First-principles data

| Crystal | Symmetry | Case | Theory | Remark | Result | expt. |
|---|---|---|---|---|---|---|
| Mn | Im-3m | at 3 GPa | PBE | - | density of states N(E) averaged over approximately E_F ± 0.2 eV 2.017 states/eV per atom; ⟨v_F⟩ 2.699 10⁵ m/s; spin polarization ratio near the Fermi energy 49.24 %; largest atomic spin magnetic moment 0.777 μ_B | Mn (I-43m) at ambient pressure: ordered moment 0.6 μB (for Mn) |
| intermetallic AuGa2 | Fm-3m | - | PBEsol | - | density of states N(E) averaged over approximately E_F ± 0.2 eV 0.311 states/eV per atom | - |
| tin zinc arsenide (Sn3Zn3As4) | P-42m | at 1 GPa | PBE | doubtful | density of states N(E) averaged over approximately E_F ± 0.2 eV 0.251 states/eV per atom | - |
| Zr2NbCN2 | P-3m1 | on the lattice of Zr2VCN2 | PBE | - | density of states N(E) averaged over approximately E_F ± 0.2 eV 0.308 states/eV per atom; isotropically averaged Drude plasma energy 5.949 eV; intraband plasma frequency ω_p (E ∥ ab) 5.907 eV; Drude ħω_p (c-axis component) 6.031 eV; ⟨ρλ⟩ (orientational average) 10.51 10⁻¹⁶ Ω m²; in-plane ρ_0 × λ (⊥ c) 10.13 10⁻¹⁶ Ω m² | - |